The (10-11) surface of BaCd2P2 (space group P-3m1) (10.3 Å film) was studied in RPBE, where its electron affinity equals 2.5 eV.

Experiment gives BaAl2B2O7 (R32) an optical gap of 6.19 eV. BaAl₂B₂O₇ (space group R32, no. 155) was studied in vdW-DF-cx, where its calculated widest gap near the Fermi level equals 4.735 eV and its calculated gap between filled and empty levels equals 4.735 eV.

intermetallic CoAg(112̄0) (space group R3̄m, no. 166) (9.3 Å thick film) was studied in GGA-PBEsol, where its density of states within about 0.2 eV of the Fermi level equals 1.139 states/eV per atom, its spin polarisation near the Fermi level equals -69.91 % and its largest spin moment on one atom equals 1.849 μB.

A sheet of H4MgMnO4 was studied in LDA+U (remark: not the ground state; doubtful: it includes the strain energy of another functional's geometry), where its energy of mixing from H2MgO2 and H2MnO2 as such sheets equals 3.128 meV/atom.

Within GGA-PBEsol, intermetallic RhPt (space group P4/mmm, no. 123) is found to have a density of states within about 0.2 eV of the Fermi level of 1.688 states/eV per atom and a mean Fermi velocity of 4.332 10⁵ m/s.

Within SevenNet-l3i5 (machine-learned potential), HfZrCN(112̄0) (space group R3m, no. 160) (9.8 Å thick film) is found to have a surface energy of 2.6 J/m2.

Within RPBE, a (112̄0)-oriented surface of CdZnTe₂ (cadmium zinc telluride) (space group R3m, no. 160) (8.9 Å thick film) is found to have an electron affinity of 3.3 eV.

Within GGA-PBE, In₂GaSb₃ (indium gallium antimonide) (space group Imm2, no. 44) is found to have a formation energy of -0.1 eV/atom.